Calculations on triclinic BaBr3 (space group #2) with DFT-HSE06 yield a calculated bandgap of 2.95 eV.
With DFT-r2SCAN, we obtain for Ag3Ga (space group Pm-3m) (-1.6% biaxial strain in the (111) plane) an electronic DOS in a window of about ±0.2 eV centered on the Fermi energy of 0.297 states/eV per atom, a mean Fermi velocity ⟨vF⟩ of 11.98 10⁵ m/s, a strain energy per atom of 4.570 meV/atom and an avg. in-plane stress (+ = tension) of -2.685 GPa.
With DFT-PBEsol, we obtain for monoclinic Bi2Ag2RbCs3 (space group #6) an average volume per atom of 41.2 Å3/atom.
Calculations on hexagonal hydrogen (space group #194) with sX-LDA yield an average volume per atom of 7.9 Å3/atom.
Calculations on rhombohedral BiAlZn2O6 (space group #146) with DFT-r2SCAN yield a hole eff. mass (directional harmonic avg.) of 2.151 m₀.
With HSE06+D3, we obtain for monoclinic tetrafluoroethylene (space group #14) (at 4 gigapascals) an average volume per atom of 10.5 Å3/atom.
With DFT-r2SCAN, we obtain for tetragonal FeLa3Sb (space group #99) a mass per unit volume of 6.852 g/cm3, a unit-cell parameter a of 5.290 Å, a lattice constant c of 5.147 Å and a mean bond length between the Sb site and its 12 nearest neighbours of 3.708 Å.
Calculations on Ba2Ga4TeSe7 (space group Pm) with DFT-PBEsol yield a direction-averaged optical dielectric constant of 6.711 and a mean long-wavelength refractive index of 2.591.
Calculations on trigonal Pb2SrS3 (space group #164) with DFT-r2SCAN yield a me* of 0.26 m₀.
Calculations on tetragonal AuAgMg2Ba (space group #107) with DFT-HSE06 yield an electronic DOS in a window of about ±0.2 eV centered on the Fermi energy of 0.443 states/eV per atom.
Calculations on In2GaAl2P5 (space group R3m) with PET-MAD-S 1.6 (machine-learned potential) (remark: without LO-TO splitting) yield a maximum zone-center phonon frequency (no LO-TO splitting) of 453 cm-1.
Calculations on LuTaS4 (space group C2/c) (+0.5% uniaxial strain along [001]) with DFT-r2SCAN yield a lowest zone-center optical phonon frequency (negative if imaginary) of 70.00 cm-1.
With r2SCAN+SOC, we obtain for hexagonal AuSe2 (space group #194) a calculated bandgap of 0.00 eV.
With TASK, we obtain for Be3ZnSe4 (space group P-43m) (at 4 GPa) a calculated bandgap of 3.92 eV.
Calculations on 1T-titanium diselenide (space group #164) (+2.4% [11-20] uniaxial strain) with HSE06+D3(BJ) yield a calculated bandgap of 0.00 eV. In experiments on unstrained TiSe2 (P-3m1), the band gap is 0.07 eV.
With r2SCAN+SOC, we obtain for CaSn2 (space group Fd-3m) an average volume per atom of 28.6 Å3/atom.
Calculations on Al2PSb (space group P3m1) (+1% biaxial strain in the (0001) plane) with PBEsol on HSE06 bands+SOC yield a 300 K electron mobility averaged over x, y and z of 1659 cm² V⁻¹ s⁻¹, an average electron mobility μe parallel to the strain plane at 300 K of 1833 cm² V⁻¹ s⁻¹, an electron mobility perpendicular to the strained plane at 300 K of 1310 cm² V⁻¹ s⁻¹, a directionally averaged hole mobility at 300 K of 546.4 cm² V⁻¹ s⁻¹, an average hole mobility in the strained plane at 300 K of 753.7 cm² V⁻¹ s⁻¹ and a 300 K hole mobility in the direction normal to the strained plane of 131.8 cm² V⁻¹ s⁻¹.
With SevenNet-0 (machine-learned potential), we obtain for InSbO2 (space group P63/mmc) a ΔHf of -1.17 eV/atom.
Calculations on Zr2AuB2 (space group Cmmm) with DFT-r2SCAN yield a dimensionless electron–phonon coupling λel-ph of 0.677 and a mean free path le of conduction electrons at 300 K of 5.060 nm.
With DFT-PBEsol, we obtain for Mn2CoZn (space group P4mm) (+1.5% biaxial strain in the (100) plane, other dimensions held) a net magnetic moment μ of 1.36 μ_B/atom.
With DFT-PBEsol, we obtain for monoclinic TaLu2LiO6 (space group #14) a Voigt–Reuss–Hill shear modulus of 60.10 GPa, a Hill-averaged Young's modulus of 150.7 GPa, a ν (Hill average) of 0.254, a polycrystalline longitudinal sound velocity of 4.458 km/s and an isotropic aggregate VS of 2.560 km/s.
Calculations on LaPt2PdSi2 (space group P-3m1) with DFT-r2SCAN yield an average volume per atom of 18.1 Å3/atom.
With DFT-PBEsol, we obtain for rhombohedral BiSrBaBr (space group #166) a static relative permittivity of 11.6.
With DFT-PBEsol, we obtain for monoclinic MgKBO3 (space group #15) a static relative permittivity of 7.6.